DFT results

| crystal | symmetry | system | method | remark | result | measured |
|---|---|---|---|---|---|---|
| trigonal Cs3Sb2Br9 | #164 | under uniaxial strain of +2% in the [1-100] direction | MACE-MPA-0+D3(BJ) (machine-learned potential) | - | mean atomic volume 38.3 Å3/atom | unstrained Cs3Sb2Br9 (P-3m1): volume = 37.80 Å³/atom (diffraction) |
| AlSb | Cmcm | -3% uniaxial strain along [010] | DFT-PBE | - | lowest Γ-point phonon frequency excluding acoustic modes (imaginary reported as negative) 68.06 cm-1 | - |
| ordered Ru2Ge0.5Si0.5 | #187 | - | DFT-PBEsol | - | theoretical density 10.44 g cm⁻³; avg. NN distance r_NN 2.480 Å; length of lattice vector a 4.205 Å; lattice parameter c 5.246 Å; average first-shell bond length around the Ru site 2.698 Å | - |
| GeF2 | P212121 | +4.5% uniaxial strain along [001], other dimensions held | rev-vdW-DF2 | - | avg. NN distance r_NN 1.900 Å; minimum distance from F to its nearest neighbors 1.891 Å; longest F bond length in the first coordination shell 1.918 Å | - |
| ordered Hg0.25Zn0.75S | #156 | - | DFT-PBE | - | mean atomic volume 21.7 Å3/atom | - |
| Mn4N | #221 | - | DFT-r2SCAN | - | computed bandgap 0.00 eV | - |
| Al2GaScO6 | #146 | - | SevenNet-0 (machine-learned potential) | without LO-TO splitting | maximum zone-center phonon frequency (no LO-TO splitting) 682 cm-1 | - |
| Zn2Ti | #194 | - | SevenNet-0 (machine-learned potential) | - | mean atomic volume 15.2 Å3/atom | volume = 15.19 Å³/atom (diffraction) |
| CaI2 | #58 | - | DFT-PBE | - | mean atomic volume 42.6 Å3/atom | - |
| ordered Ga0.25Al0.75As | #10 | under biaxial strain of +2% in the (100) plane | DFT-PBE | - | mean atomic volume 19.4 Å3/atom | - |
| PdCs2F6 | #225 | - | DFT-r2SCAN | without LO-TO splitting | maximum zone-center phonon frequency (no LO-TO splitting) 588 cm-1 | - |
| GaZn4MgOs2 | #166 | - | RPBE | - | mean atomic volume 15.1 Å3/atom | - |
| In2SeS | P63mc | - | LAK | - | harmonic average of the effective mass of holes over crystal directions 0.321 m₀ | - |
| LiZnP | F-43m | +1% uniaxial strain along [001], other dimensions held | DFT-PBEsol | - | avg. NN distance r_NN 2.460 Å; minimum distance from Zn to its nearest neighbors 2.460 Å; longest Zn bond length in the first coordination shell 2.460 Å | - |
| InAlZnO4 | R3m | - | TPSS | doubtful: it includes the strain energy of another functional's geometry | formation enthalpy -2.08 eV atom⁻¹ | - |
| GaB7N4Sb4 | #25 | - | rev-vdW-DF2 | - | near-Fermi-level density of states (DOS, window half-width ≈ 0.4 eV) 0.282 states/eV per atom | - |
| Cd3S2Se | #119 | - | LAK | - | mean atomic volume 27.8 Å3/atom | - |
| HfSSe | - | free-standing 2D crystal | PW91 | - | lowest Γ-point phonon frequency excluding acoustic modes (imaginary reported as negative) 101.6 cm-1 | - |
| calcite-type GaBO3 | - | under biaxial strain of -1.2% in the (0001) plane | DFT-r2SCAN | - | mean atomic volume 8.5 Å3/atom | unstrained GaBO3 (R-3c): volume = 8.53 Å³/atom (100 K, diffraction) |
| Ni3Ag2CuSn2 | Pm | +1.5% biaxial strain in the (010) plane | DFT-PBEsol | - | mean atomic volume 14.7 Å3/atom | - |
| InBi | Pmmn | -3% biaxial strain in the (001) plane | DFT (LDA) | doubtful | Fermi velocity averaged over the Fermi surface 9.217 10⁵ m/s | - |
| Rh | - | - | DFT-PBEsol | - | theoretical density 12.66 g cm⁻³; length of lattice vector a 3.779 Å | density = 12.428 g/cm³ (initial density of shock-test sample), a = 3.8 Å (cubic close packed, electrolytically deposited) |
| ordered Ta0.5Nb0.5C | #166 | under biaxial strain of -1.5% in the (0001) plane | DFT (LDA) | - | near-Fermi-level density of states (DOS, window half-width ≈ 0.2 eV) 0.327 states/eV per atom; Fermi velocity averaged over the Fermi surface 7.817 10⁵ m/s; half-trace of the in-plane stress tensor (compression negative) -10.15 GPa | - |
| HgO | P3221 | - | DFT (LDA) | - | mean atomic volume 15.4 Å3/atom | HgO (Imm2): volume = 16.13 Å³/atom (diffraction) |